DFT results

vdW-DF-cx predicts that monoclinic zirconium triselenide (ZrSe3) (P21/m) has a theoretical density of 5.85 g cm⁻³ and an E_hull (compound itself excluded from the hull) of -62 meV per atom.
HSE06, as a correction to r²SCAN+U+rVV10 predicts that the (110) face of monoclinic SrMnGe2O6 (C2/c) has a HSE06 depth of the valence band maximum below the vacuum level of 6.19 eV and a hybrid-functional (HSE06) electron affinity at the most stable facet of 3.27 eV.
r²SCAN gives the (010) surface of Cu2CdIn2Se5 (Cm) a specific surface energy of 0.45 J/m^2.
an estimate of Ce³⁺'s light (r²SCAN+U ΔSCF and a learned potential's force constants, scaled to measurement) predicts that tetragonal tristrontium aluminate (Sr3Al2O6) (I4/mmm) has an estimated Eem (Ce³⁺, 5d→4f) of 1.63 eV.
r²SCAN predicts that monoclinic Mg2ZnTe3 (Cc) has a calculated direct band gap of 2.58 eV.
r²SCAN predicts that Sr3Al3Si2 (Cmcm) has a theoretical density of 3.10 g cm⁻³, an E_hull (compound itself excluded from the hull) of 45 meV per atom, a crystal binding energy relative to isolated atoms of 3.59 eV/atom and a density of states at the Fermi energy of 0.35 per eV per atom.
r²SCAN gives rhombohedral K2CeTe3O12 (R-3m) a calculated energy band gap of 2.17 eV.
r²SCAN gives the (100) face of L10 CoPt an E_vac − EF of 4.67 eV.